Computed values

* Fe (I-43m): r²SCAN net spin moment 2.7 μ_B/atom [experiment: Fe (bcc ferrite (α)): saturation moment per atom 2.22 μB]
* Ce6Mg23Si (Fm-3m): r²SCAN (remark: the magnetic order is undecided) net spin moment 0.3 μ_B/atom
* scheelite scandium vanadate: r²SCAN net spin moment 0.0 μ_B/atom
* Sr4Zn3GaH4 (Pmm2): r²SCAN net spin moment 0.0 μ_B/atom
* α′-NaV2O5: r2SCAN+U net spin moment 0.0 μ_B/atom
* In7Te (Fm-3m): vdW-DF-cx net spin moment 0.0 μ_B/atom
* rhodium metal (Fm-3m): r²SCAN net spin moment 0.0 μ_B/atom
* NaOsO3 (Pnma): r²SCAN net spin moment 0.0 μ_B/atom
* Cu7Ga (Fm-3m): r²SCAN net spin moment 0.0 μ_B/atom
* Ca3Mn3N5 (P-1): r²SCAN net spin moment 0.0 μ_B/atom
* RbGd2CuTe4 (Cmcm): r²SCAN net spin moment 0.0 μ_B/atom
* Cs2AgMnCl6 (I4/mmm): HSE06 (remark: the magnetic order is undecided) net spin moment 0.0 μ_B/atom
* pyrochlore Lu2V2O7: HSE06 net spin moment 0.2 μ_B/atom [experiment: net moment 0.176 μB/atom (at 5 K, by magnetisation measurements, on a polycrystal)]
* ilmenite-type LiAsO3 (R-3): r²SCAN net spin moment 0.0 μ_B/atom
* Ga2S3 (R-3c): HSE06 net spin moment 0.0 μ_B/atom
* ordered HgTe0.8Se0.2 (R3m): HSE06+D3 net spin moment 0.0 μ_B/atom
* Ti6ON (P-31c): r²SCAN net spin moment 0.0 μ_B/atom
* rhombohedral Mn5Al8: r²SCAN net spin moment 0.3 μ_B/atom
* ordered CuBSe0.5S1.5 (C2): r²SCAN net spin moment 0.0 μ_B/atom
* Fe4Co (I4/mmm): r²SCAN net spin moment 2.5 μ_B/atom
* 2H-lead(II) iodide (P-3m1): r2SCAN+rVV10 net spin moment 0.0 μ_B/atom
* SnTe (Pnma): r2SCAN+rVV10 net spin moment 0.0 μ_B/atom
* Ag2GaBS4 (I-4): r²SCAN net spin moment 0.0 μ_B/atom
* Tl2Pt2O7 pyrochlore: r²SCAN net spin moment 0.0 μ_B/atom